Calculated properties

In$_4$GaP$_5$(11-20) surface (R3m), 8.2 Å thick by PET-OMat-S (machine-learned potential) → E$_{surf}$ 0.56 J/m²
SrCaZr$_2$Al$_8$ (R3m), Nb dopant on a Zr site (next to 12 Al, 1 Ca and 3 Zr), on 1 of 8 sublattice sites by DFT-PBEsol → electronic density of states near the Fermi level (within about 0.4 eV) 0.471 states/eV per atom
rhombohedral MoS$_2$, 2D sheet, 2-layer by DFT (LDA) (remark: doubtful) → VBM depth below vacuum 5.65 eV; vs experimental value: MoS2 (2H monolayer, P63/mmc): ionisation energy 6.02 eV (monolayer, UPS)
Bi$_4$Sb$_2$Te$_2$S$_7$, 2D sheet by DFT-PBEsol → VBM depth below vacuum 5.99 eV
Al$_3$In (I4/mmm), Cd dopant on an Al site (site 2 of 2), on 1 of 24 sublattice sites by DFT-PBEsol → energy of substitution 0.11 eV
Cd$_2$HgZnSe$_4$ (P1), Cu dopant on a Hg site, on 1 of 4 sublattice sites by DFT-r2SCAN (remark: doubtful: it includes the strain energy of another functional's geometry) → energy of substitution 0.70 eV
WTiO$_4$(001) surface (P2$_1$/c), 9.8 Å thick by DFT-PBE → VBM depth below vacuum 4.76 eV
Mg7ZnO8 (Cmmm) by HSE03 → computed maximum gap around the Fermi energy 5.561 eV, computed energy gap between occupied and unoccupied states 5.561 eV